Simulation summary

PBEsol run on hexagonal TiSiC2 (space group P63mc, #186) finished: ΔH_f = -0.11 eV/atom
RPBE run on orthorhombic ZrSi2O6 (space group C222, #21) finished: computed band-gap energy = 5.13 eV
rSCAN run on ZrWSn2S4 (space group P-6m2), +2.25% biaxial strain in the (0001) plane, other dimensions held finished: D(E) averaged from about 0.2 eV below to about 0.2 eV above E_F = 0.360 states/eV per atom
PBE+rVV10L run on hexagonal Ga2NI (space group P-6m2, #187) finished: D(E) averaged from about 0.2 eV below to about 0.2 eV above E_F = 0.164 states/eV per atom
HSE06@PBE run on h-BN (space group P63/mmc, #194), +3% biaxial strain in the (0001) plane finished: computed band-gap energy = 4.52 eV; vs experiment: unstrained BN (hexagonal, P63/mmc): band gap = 6.4 eV (approximate)
PBEsol run on WC-type NbN (space group P-6m2, #187) finished: D(E) averaged from about 0.2 eV below to about 0.2 eV above E_F = 0.118 states/eV per atom, energy difference ΔE vs. the rock salt (B1) structure = -164.3 meV atom⁻¹
PW91 run on cubic ZnLu2S4 (space group Fd-3m, #227) finished: electron effective mass = 0.21 m₀
PBEsol run on MnFeCo3Ni3 (space group P-4m2), -2% biaxial strain in the (001) plane finished: atomic volume = 10.4 A^3/atom
r2SCAN+D3(BJ) run on Cu2ZnSiSe4 (space group I-4) finished: computed band-gap energy = 1.13 eV; vs experiment: Cu2ZnSiSe4 (wurtz-stannite, Pmn21): band gap = 2.2 eV (300 K, indirect)
SevenNet-0 (machine-learned potential) run on TiZrO4 (space group P-4m2) finished: atomic volume = 10.9 A^3/atom
CHGNet 0.3.0 (machine-learned potential) run on ω-Ti, at 6 GPa finished: atomic volume = 16.0 A^3/atom; vs experiment: Ti (P63/mmc) at ambient pressure: volume = 17.66 Å³/atom (diffraction)
PW91 run on tetragonal Sr2TiNbO6 (space group P4/mmm, #123), +1% uniaxial strain along [100] finished: D(E) averaged from about 0.2 eV below to about 0.2 eV above E_F = 0.203 states/eV per atom
PBE run on cubic BaZrO3 (space group Pm-3m), started as Amm2 finished: ΔH_f = -3.28 eV/atom; vs experiment: formation enthalpy = -1779 kJ/mol (cubic perovskite, powder, 298.15 K, bomb calorimetry)
PBE+D3 run on orthorhombic Zn3SeTe2 (space group Cmc21, #36), +4.5% biaxial strain in the (001) plane finished: atomic volume = 28.9 A^3/atom
r2SCAN run on orthorhombic SrCu2O3 (space group Cmmm, #65), -3.6% biaxial strain in the (010) plane, other dimensions held finished: average nearest-neighbour interatomic distance = 2.004 Å, smallest first-neighbour distance of strontium = 2.542 Å, longest Sr bond length in the first coordination shell = 2.591 Å
HSE06@PBE run on Mg2SSe (space group P-4m2), +3.6% biaxial strain in the (001) plane, other dimensions held finished: computed direct band gap = 3.406 eV